DFT results

Task: estimate the LDA result for NaYBi6 (P4/mmm, No. 123) (6 GPa).
Answer: computed energy band gap 0.0 eV

Task: estimate the WC result for arsenic (Im-3m, No. 229) (0.5 GPa).
Answer: cell volume per atom 18 Å3/atom
Measurements on As (R-3m) at ambient pressure find a volume of 21.53 Å³/atom (diffraction).

Q: What does revTPSS give for VMoN2 (P-3m1, No. 164)?
A: The cell volume per atom is 9 Å3/atom.

Task: estimate the PBE result for HfGeTa2O8 (Pmm2, No. 25) (remark: doubtful: it includes the strain energy of another functional's geometry).
Answer: heat of formation -2.6 eV/atom

Q: What does LDA give for ScAgSTe (Pmm2, No. 25) (remark: doubtful: the gap is so narrow that the bands may be crossed or inverted)?
A: The computed energy band gap is 0.0 eV.

Task: estimate the PET-MAD-S 1.6 (machine-learned potential) result for Ca3PSb (Pmm2, No. 25) (-1.5% equibiaxial strain in (010)) (remark: without LO-TO splitting).
Answer: highest optical phonon frequency at Γ 283 cm⁻¹

Q: What does PBEsol give for NbRu2Al (Fm-3m)?
A: The K0 is 251 GPa.

Q: What does PBE0 give for TiSiC2 (P3m1, No. 156)?
A: The computed minimum direct band gap is 2.582 eV.